Simulation summary

According to PBE0, TaCuS3 (Pnma, no. 62) ((001) biaxial strain, ε_∥ = +2.4%, ε_⊥ = 0) has a calculated minimum direct band gap of 2.035 eV. When TaCuS3 (Pnma) is measured, the optical gap is 1.0 eV (roughly, at an unstated temperature, by diffuse reflectance, on a powder).

According to PBE, SnMgSSe (R3m, no. 160) has a calculated minimum direct band gap of 0.685 eV.

At the GLLB-SC level, BaSrHf2O6 (Pmm2) (at 3 GPa) shows a calculated minimum direct band gap of 6.913 eV.

According to HSE06@PBE, ordered Sn0.2Si0.8C (P3m1, no. 156) has a calculated minimum direct band gap of 3.311 eV.

According to rev-vdW-DF2, SnF4 (I4/mmm, no. 139) has a calculated minimum direct band gap of 3.255 eV.

According to HSE06, InAl3N4 (P3m1) (at 4 GPa) has a calculated minimum direct band gap of 2.606 eV.

According to HSE06@PBE, ZnCd2MgS4 (P3m1, no. 156) (+0.5% (0001) biaxial strain) has a calculated minimum direct band gap of 2.634 eV.

According to HSE06@PBE, GaIn2P3 (Imm2, no. 44) (shear strain of +2.25% between the [010] and [100] directions) has a calculated minimum direct band gap of 1.604 eV.

According to HSEsol, AgH2N (P42/ncm, no. 138) has a calculated minimum direct band gap of 0.675 eV.

According to PBEsol, PtSnS2Se2 (Pm, no. 6) has a calculated minimum direct band gap of 0.540 eV.

At the HSEsol level, InScLi2O4 (I-4m2, no. 119) shows a calculated minimum direct band gap of 4.954 eV.

According to SCAN, K4TeO5 (P-1, no. 2) has a calculated minimum direct band gap of 2.436 eV.

According to LDA, zinc blende GaN (-2.4% (001) biaxial strain) has a calculated minimum direct band gap of 2.083 eV. Experimentally, unstrained GaN (zincblende, F-43m) has a band gap of 3.3 eV (0 K).

According to HSE06@PBE, α-GeTe (R3m, no. 160) (+1.5% (0001) biaxial strain) has a calculated minimum direct band gap of 0.736 eV.

According to HSE06@PBE, β-Si3N4 (-0.8% (0001) biaxial strain) has a calculated minimum direct band gap of 5.966 eV. When unstrained Si3N4 (γ, spinel, Fd-3m) is measured, the band gap is 5.05 eV (direct).

At the MS2 level, SnSiO4 (I-4) shows a calculated minimum direct band gap of 3.936 eV.

At the PBE0 level, Hf3GeO8 (P-42m, no. 111) (at the lattice parameters of Hf3ZrO8) shows a calculated minimum direct band gap of 6.469 eV.

According to PBEsol, AuInS3 (C2/c, no. 15) (-1.2% (100) biaxial strain) has a calculated minimum direct band gap of 0.595 eV.

According to HSE06@PBE, ordered Ga0.5Al1.5O3 (Cm, no. 8) (ε = +1.6% along [001], all other strain components zero) has a calculated minimum direct band gap of 5.825 eV. When Ga0.5Al1.5O3 (alloy, R-3c) is measured, the band gap is 7.88 eV (film, XPS energy-loss onset).

According to HSE06@PBE, Ga6TeSe2S3 (Cm) has a calculated minimum direct band gap of 1.684 eV.

According to HSE06@PBE, Sr2PdO3 (Immm) (+1.5% biaxial strain in the (100) plane, other dimensions held) has a calculated minimum direct band gap of 2.061 eV.

At the rev-vdW-DF2 level, alpha-GeSe (Pnma, no. 62) shows a calculated minimum direct band gap of 0.904 eV. When GeSe (Pnma) is measured, the smallest direct gap is 1.21 eV (orthorhombic layered, 300 K, photoreflectance).

According to PBE, CuInW2O8 (P2) (+2% uniaxial strain along [001], other dimensions held) has a calculated minimum direct band gap of 0.554 eV.

At the GW (G0W0@PBEsol) level, cubic antiperovskite Na3OCl (-1% (111) biaxial strain) shows a calculated minimum direct band gap of 4.171 eV.